* Sr<sub>4</sub>SnGeO<sub>8</sub> (space group Cmmm, no. 65): GGA-PBEsol calculated smallest valence-to-conduction band gap at the same k-point 2.777 eV
* Sc<sub>5</sub>Co<sub>4</sub>Pd (space group P4/mmm, no. 123): GGA-PBEsol volume per atom 15.1 A^3/atom
* Ti<sub>6</sub>Al<sub>2</sub>O (space group P-3m1, no. 164): r²SCAN formation energy from the elements -0.94 eV per atom
* AuCuFe2O4 (space group P-6m2), -2.4% biaxial strain in the (0001) plane: LAK density of states within about 0.2 eV of the Fermi energy 0.162 states/eV per atom, spin polarisation of the electronic states near the Fermi level -48.26 %, largest local magnetic moment (spin contribution) 4.118 Bohr magnetons
* Sc<sub>3</sub>In<sub>3</sub>Sb<sub>2</sub>S<sub>4</sub> (space group P-1, no. 2): r²SCAN density of states within about 0.4 eV of the Fermi energy 0.146 states/eV per atom
* CsScZnF<sub>6</sub> (space group P312, no. 149): r²SCAN formation energy from the elements -3.45 eV per atom
* fct iron platinum: PBEsol+DMFT largest lasting magnetic moment of any d shell in the paramagnetic regime 2.547 Bohr magnetons, maximum equal-time d-shell moment 2.791 Bohr magnetons
* SnBi<sub>2</sub>HfO<sub>6</sub> (space group R3, no. 146): r²SCAN calculated smallest valence-to-conduction band gap at the same k-point 2.316 eV
* Fe<sub>3</sub>Pt<sub>12</sub>Al (space group P4/mmm, no. 123), +1.5% biaxial strain in the (001) plane: HSE (remark: doubtful) strain energy E<sub>s</sub> 6.008 meV/atom, average in-plane stress (tensile positive) 4.280 GPa
* WCu7 (space group Fm-3m): BEEF-vdW volume per atom 13.0 A^3/atom
* YReNi<sub>4</sub> (space group F-43m, no. 216): r²SCAN formation energy from the elements -0.01 eV per atom
* KRbCd2Sb2Cl12 (space group C2), on the lattice of KRbCd2Ir2Cl12: r²SCAN nearest-neighbor distance averaged over all atoms 2.639 Å, average Sb-site bond length (6 nearest neighbors) 2.647 Å
* Sr<sub>2</sub>Mg<sub>2</sub>SiGa (space group P2<sub>1</sub>/m, no. 11): vdW-DF-cx (remark: doubtful: it includes the strain energy of another functional's geometry) formation energy from the elements -0.45 eV per atom
* LiMgPdSn-type MnFeCoGa: r²SCAN volume per atom 12.0 A^3/atom
* Sn<sub>2</sub>S<sub>3</sub>Se (space group P1, no. 1): PBEsol+D3 calculated electronic band gap 0.82 eV
* Au<sub>6</sub>In<sub>2</sub>SnSb (space group Pmm2, no. 25): optB86b-vdW density of states within about 0.2 eV of the Fermi energy 0.403 states/eV per atom
* InGa<sub>2</sub> (space group I4/mmm, no. 139): vdW-DF3-opt1 volume per atom 21.0 A^3/atom
* Cu<sub>3</sub>NbSeTe<sub>3</sub> (space group R3m, no. 160): MACE-MPA-0+D3(BJ) (machine-learned potential) elastic modulus C<sub>44</sub> 21.80 GPa, ν<sub>VRH</sub> 0.217, polycrystalline P-wave velocity 3.186 km s⁻¹, transverse sound velocity v<sub>t</sub> of the polycrystalline aggregate 1.915 km s⁻¹, Θ<sub>D</sub> (elastic) 217.6 K
* Ni<sub>2</sub>InBi (space group P4mm, no. 99): PET-OMat-S (machine-learned potential) volume per atom 18.2 A^3/atom
* tetra-auricupride (AuCu), +0.8% uniaxial strain along [110]: r²SCAN volume per atom 14.5 A^3/atom; vs experiment: unstrained AuCu (P4/mmm): volume = 14.39 Å³/atom (diffraction)
* HBr phase III (space group Cmc21), +2.4% biaxial strain in the (001) plane: GW (G0W0@PBE) calculated smallest valence-to-conduction band gap at the same k-point 7.268 eV
* zirconium titanate (ZrTiO<sub>4</sub>) (space group Pmmm, no. 47), +2.4% uniaxial strain along [010]: r²SCAN calculated smallest valence-to-conduction band gap at the same k-point 2.286 eV; vs experiment: unstrained ZrTiO4 (alloy, Pbcn): band gap = 3.65 eV (diffuse reflectance at room temperature)
* Zr<sub>3</sub>InN<sub>2</sub> (space group P6<sub>3</sub>/mmc, no. 194), at 4 GPa: r²SCAN density of states within about 0.4 eV of the Fermi energy 0.455 states/eV per atom
* MgMnRh2 (space group Fm-3m): r²SCAN-L (remark: not the ground state) volume per atom 14.4 A^3/atom
* Hf<sub>4</sub>N<sub>2</sub>AsS (space group P-6m2, no. 187): r²SCAN density of states within about 0.2 eV of the Fermi energy 0.356 states/eV per atom
* Li<sub>2</sub>SiWO<sub>6</sub> (space group R-3, no. 148), R-3 order with 0% unlike pairs: revTPSS (remark: doubtful: it includes the strain energy of another functional's geometry) relative energy vs. R3 ordering 172.2 meV/atom
* Sc6AgTeSe (space group P-62m): GGA-PBEsol formation energy from the elements -0.70 eV per atom
* Ca<sub>4</sub>MgTe<sub>5</sub> (space group R-3m, no. 166): HSE formation energy from the elements -1.65 eV per atom
* TaNb<sub>3</sub>N<sub>4</sub> (space group P2<sub>1</sub>/m, no. 11): SevenNet-l3i5 (machine-learned potential) compression modulus 280 GPa
* Co2NiIr2Al5 (space group P-1): HSEsol calculated electronic band gap 0.00 eV
* ScGa<sub>3</sub>N<sub>4</sub> (space group P-43m, no. 215), on the lattice of ScAl3N4: r²SCAN0 calculated electronic band gap 5.12 eV
* Zr<sub>3</sub>GeO<sub>8</sub> (space group I-42m, no. 121), -0.8% uniaxial strain along [001]: r²SCAN calculated smallest valence-to-conduction band gap at the same k-point 4.722 eV